First-principles data

Q: What does OFR2 give for Ru3IrNiAl5 in P4mm, #99?
A: The calculated bandgap energy is 0.00 eV.

Task: estimate the GGA-PBEsol result for BaV2HfO6 in P4/mmm, #123.
Answer: formation enthalpy -2.56 eV atom⁻¹

Task: estimate the GFN1-xTB (tight binding) result for RuIr7 in Fm-3m, #225.
Answer: bulk modulus K 210 GPa

Task: estimate the r²SCAN result for Mn6NO in R-3, #148 (remark: not the ground state; doubtful).
Answer: V/N 9.5 Å³/atom

Task: estimate the PET-OMAD-S (machine-learned potential) result for PbSn5Te6 in C2/m, #12.
Answer: softest optical mode frequency at q = 0 (negative if unstable) 30.08 1/cm

Q: What does r²SCAN give for MgZnHfO4 in Imma?
A: The a-axis length is 5.993 Å, the unit-cell parameter b is 6.251 Å, the lattice constant c is 8.635 Å, the mass density is 6.821 g/cm^3 and the mean NN distance is 2.026 Å.

Task: estimate the r2SCAN+rVV10 result for Cu3Ni3Cd2 in Pmmm.
Answer: calculated bandgap energy 0.00 eV

Q: What does HSE give for Y2Pt3PdAl2 in P3m1, #156 (remark: doubtful: it includes the strain energy of another functional's geometry)?
A: The formation enthalpy is -1.30 eV atom⁻¹.

Task: estimate the DFT-LDA result for Mo3Rh in Pm-3n, #223.
Answer: density of states within about 0.2 eV of the Fermi energy 1.300 states/eV per atom

Q: What does TPSS give for Sn2TiS2Se4 in P-3m1, #164 (remark: doubtful: it includes the strain energy of another functional's geometry)?
A: The formation enthalpy is -0.64 eV atom⁻¹.

Q: What does rev-vdW-DF2 give for TiS2 in Pa-3, #205?
A: The formation enthalpy is -1.18 eV atom⁻¹.
Measurements on TiS2 (P-3m1) find a formation enthalpy of -407 kJ/mol (powder, thermochemical tables of Kubaschewski et al.).

Q: What does r²SCAN give for NbIrCo2 in Amm2, #38?
A: The density of states within about 0.2 eV of the Fermi energy is 0.732 states/eV per atom.

Q: What does rev-vdW-DF2 give for TiPt2Se6 in C2/m, #12?
A: The formation enthalpy is -0.57 eV atom⁻¹.

Task: estimate the vdW-DF2 result for InBNP in C2/m, #12.
Answer: directional harmonic mean hole mass ⟨1/m_h*⟩⁻¹ 0.329 m0

Q: What does GGA-PBEsol give for tiemannite (HgSe) ([001]–[110] shear strain: +3%)?
A: The strain-induced change in total energy is 1.734 meV atom⁻¹ and the shearing stress (τ) is 0.661 GPa.

Task: estimate the r²SCAN result for CdAlPS in R3m, #160.
Answer: directional harmonic mean hole mass ⟨1/m_h*⟩⁻¹ 0.375 m0, modulus of rigidity (Hill average) 33.05 GPa, VRH Young's modulus 86.51 GPa, c11 123.1 GPa and c12 49.29 GPa